Experiment gives unstrained VYO4 (zircon, I41/amd) a = 7.118, c = 6.289 Å (293 K, diffraction) and a density of 4.23 g/cm³ (single crystal).
Q: What does DFT-r2SCAN give for VYO$_4$ in I4$_1$/amd (biaxial ε$_∥$ = -4.5%, (001) plane)?
A: The lattice constant a is 6.808 Å, the lattice constant c is 6.482 Å, the density is 4.507 g/cm³, the mean distance to the nearest neighbour is 1.775 Å, the shortest distance from Y to its first shell of neighbours is 2.188 Å and the longest distance from Y to its first shell of neighbours is 2.481 Å.

Q: What does DFT-PBEsol give for AlGaSc$_2$N$_4$ in P4/mmm?
A: The bulk modulus is 218 GPa.

Q: What does r2SCAN+D3(BJ) give for BeTe in P$\bar{3}$m1?
A: The volume is 23.4 Å³ per atom.

Task: estimate the DFT-HSE06 result for PdCaH$_6$ in R$\bar{3}$m.
Answer: lowest optical phonon at the zone centre (negative if imaginary) 100.4 cm⁻¹

Q: What does r2SCAN+rVV10 give for Ir$_7$Mn in Fm$\bar{3}$m (remark: not the ground state)?
A: The volume is 14.0 Å³ per atom.

Task: estimate the DFT-PBEsol result for Al$_4$PtCo$_5$La$_2$ in Cmmm.
Answer: energy of formation -0.46 eV per atom

Task: estimate the AM05 result for Be$_2$LiNaAs$_2$ in P$\bar{3}$m1.
Answer: energy of formation -0.37 eV per atom

Q: What does DFT (LDA) give for Te4Sb3AsI4 in Cm (remark: doubtful: it includes the strain energy of another functional's geometry)?
A: The energy of formation is -0.35 eV per atom.

Q: What does DFT (LDA) give for YAg$_2$CsCl$_6$ in R$\bar{3}$?
A: The energy of formation is -1.68 eV per atom.

Task: estimate the DFT-HSE06 result for IrTaSi in F$\bar{4}$3m (biaxial ε$_∥$ = -2.25%, (001) plane).
Answer: computed smallest direct gap 1.661 eV

Task: estimate the DFT-r2SCAN result for InSc$_2$LuN$_4$ in Pmmm.
Answer: energy of formation -1.56 eV per atom

Task: estimate the PBEsol+DMFT result for CoTiSb in P4/nmm.
Answer: largest lasting moment of a d shell in the paramagnet 0.263 μB, largest instantaneous moment of a d shell 1.657 μB and mass enhancement of the quasiparticles 1.540